compound	symmetry	case	method	remark	result	experiment
CsErSe4 (100) surface	P4/nbm	slab thickness = 6.1 Å	PBEsol	not the ground state	ionization energy 4.68 eV	-
TiMo5	P2/m	-	EAM (force field)	-	volume 15.9 Å³/atom	-
In2AlN3	P3m1	Hg substituting for Al, 1 in 4	r2SCAN+rVV10	-	net spin moment of the cell 1 μB; largest spin moment on one atom 0.384 μB	-
scheelite-type PbWO4	I41/a	(001) surface, 11.9 Å film	r²SCAN	-	calculated band gap 3.57 eV	bulk PbWO4 (scheelite, I41/a): band gap 3.9 eV
K2PtCl4	P4/mmm	S_Cl center, 1-in-16 replacement	PBEsol	-	net spin moment of the cell 1 μB; largest spin moment on one atom 0.304 μB	-
Ge2SnN4	R3m	-	PBEsol	-	elastic constant C44 114.1 GPa; highest zone-centre vibration of the computed cell 841.5 cm⁻¹; Poisson's ratio (Hill average) 0.247; Vickers hardness (empirical estimate) 18.89 GPa; longitudinal speed of sound in a polycrystal 7.368 km/s; transverse speed of sound in a polycrystal 4.271 km/s	-
GaB2P3	P3m1	Ge_P center (next to 1 B), 1-in-12 replacement	PBEsol	-	lattice constant a 3.356 Å; lattice constant c 8.675 Å; mean distance from the doped site to its nearest neighbour 2.030 Å; change in volume per atom -0.239 %	-
CdZn4S4Se (11-20) surface	R3m	slab thickness = 3.9 Å	PBEsol	-	electron affinity 3.31 eV	-
Sc6AlIn3N10	Pm	-	PBEsol	-	mean distance from In to its 6 nearest neighbours 2.294 Å; mean distance from Al to its 6 nearest neighbours 2.163 Å	-
SnGe	F-43m	-	GFN1-xTB (tight binding)	-	volume 28.3 Å³/atom	-
InAl2N3	P3m1	(11-20) surface, 8.1 Å film	HSE06@PBE	-	electron affinity 3.90 eV	-
ordered Hf0.5Zr0.5O2 (010) surface	Pc	slab thickness = 5.3 Å	PBE	-	mean distance to the nearest neighbour 2.005 Å; distance between the film's outermost nuclei 4.539 Å; shortest distance between two atoms 1.997 Å	-
Ni3Ga	Pm-3m	-	PBE	-	calculated band gap 0.00 eV	band gap 0 eV (Cu3Au type, a metal, no gap)
PtNiGe2 (100) surface	Pmn21	slab thickness = 5.4 Å	PET-OMat-S (machine-learned potential)	-	surface energy 1.12 J/m2	-
Co3NiGeSi3	Amm2	-	MACE-MPA-0 (machine-learned potential)	-	volume 11.7 Å³/atom	-
WMoC	P21212	(001) surface, 18.1 Å film	PBE	doubtful: it includes the strain energy of another functional's geometry	surface energy 3.27 J/m2	-
ZrSn3S4Se4	P3m1	Sb substituting for S (site 1 of 4), 1 in 12	LDA	doubtful: the moment doesn't fit the electron count, so bands are partly filled on this k-mesh	calculated gap between filled and empty levels 0.000 eV	-
orthorhombic Cu2GeSe3 (010) surface	-	slab thickness = 5.9 Å	PET-MAD-S 1.6 (machine-learned potential)	-	surface energy 0.31 J/m2	-
K2S3	Cmc21	-	PET-MAD-S 1.6 (machine-learned potential)	-	energy of formation -1.00 eV/atom	formation enthalpy -467 kJ/mol (at 298 K, from a table of recommended values)
BN	P-6m2	isolated sheet, 4L	rev-vdW-DF2	doubtful	ionization energy 6.05 eV	-
NaAg3F4	Pm-3m	-	PET-MAD-S 1.6 (machine-learned potential)	-	shear modulus (Hill average) 6.77 GPa; Young's modulus (Hill average) 19.65 GPa; highest zone-centre vibration of the computed cell 247.2 cm⁻¹; energy of mixing from AgF and NaF in the Fm-3m structure 27.23 meV/atom; Poisson's ratio (Hill average) 0.451	-
Ti3HfCN3	R3m	Ti_Hf^{0} center, 32 atoms per supercell	PBE	-	density of states within about 0.4 eV of the Fermi level 0.379 states/eV per atom	-
SiGeAs2O	P21	-	PBE+D3	-	calculated band gap 0.60 eV	-
CdGa2GeN4	I-4	Ag_Cd center, doped at 1 in 4, biaxially strained by +1.5% in the (001) plane	PBEsol	-	substitution energy 2.08 eV	-
Ge5Si5C2	Pm	Ga substituting for Ge (site 2 of 5), 1 in 20	PBEsol	doubtful	substitution energy 0.37 eV	-
vacancy-ordered double perovskite Cs2SnCl6 (111) surface	Fm-3m	slab thickness = 12.4 Å	LDA	-	electron affinity 4.63 eV	-
TaAsO5	P4/nmm	Va_O^{0} center (next to 2 Ta), 28-atom cell, chemical potentials of the pure elements	PBEsol	doubtful: it includes the strain energy of another functional's geometry	defect formation energy 6.56 eV	-
stishovite (SiO2)	P42/mnm	(110) surface plane, slab thickness = 14.8 Å	HSE06@PBE	-	calculated smallest direct gap 5.862 eV	bulk SiO2 (P42/mnm): optical gap 8.75 eV (single crystal, 290 K, optical absorption threshold)
Ni2TlS2	I4/mmm	Va_Tl^{0} center, 25-atom cell, chemical potentials of the pure elements	LDA	doubtful: it includes the strain energy of another functional's geometry	defect formation energy 0.66 eV	-
TaNbCN	Imm2	-	PBEsol	-	calculated band gap 0.00 eV	-
InAlPSb	R3m	neutral P vacancy, 28-atom cell	PBEsol	doubtful	net spin moment of the cell 0.218 μB; largest spin moment on one atom 0.016 μB	-
Zr2AlC MAX phase	-	B_C center, 1-in-8 replacement	PBEsol	-	substitution energy 1.36 eV	-